Calculated properties

PET-OMat-S (machine-learned potential) gives CoCuAg2 (Fm-3m) an elastic tensor component C11 of 106.9 GPa, an elastic tensor component C12 of 109.2 GPa and an elastic tensor component C44 of 71.54 GPa.
PET-OMAD-S (machine-learned potential) gives TaP (Fdd2) a volume of 15 A^3/atom.
DFT-LDA gives beta-cristobalite SiO2 (I-42d) a volume of 15 A^3/atom. In experiments on SiO2 (P3121), the volume is 12.62 Å³/atom (diffraction).
DFT (PBEsol) predicts that delta-AuSn (P63/mmc) has a lattice parameter along the a axis of 4.336 angstrom, a c of 5.534 angstrom, a crystallographic density D_x of 11.63 g/cc, an average nearest-neighbor distance of 2.814 angstrom, a shortest Sn–X distance (X in the first shell) of 2.860 angstrom and a longest Sn–neighbour distance in the first coordination sphere of 2.860 angstrom. Experimentally, it has a = 4.323, c = 5.517 Å (δ) and a density of 11.74 g/cm³ (δ, NiAs type).
DFT (r2SCAN) predicts that Ru2RhNi (P3m1) has a softest optical mode frequency at q = 0 (negative if unstable) of 116.0 cm⁻¹.
HSE06@PBE predicts that NaNCSe (R3m) has a calculated E_g^dir of 4.387 eV.
DFT (PBE) gives TiN (Fm-3m) (on the lattice of HfN) a density of states N(E) averaged over approximately E_F ± 0.2 eV of 0.579 states/eV per atom, a mean Fermi velocity ⟨v_F⟩ of 5.521 10⁵ m/s, a shear modulus (VRH average) of 93.75 GPa, an E_VRH of 216.2 GPa, an elastic tensor component C11 of 182.2 GPa and an elastic tensor component C12 of 64.75 GPa. Measurements on unstrained TiN (Fm-3m) find a shear modulus of 176.2 GPa and a Young's modulus of 440 GPa. Measurements on unstrained TiN (cubic, Fm-3m) find a C11 of 625 GPa and a C12 of 165 GPa.
DFT (PBEsol) gives Hf2CP (R3m) an enthalpy of formation of -0.4 eV atom⁻¹.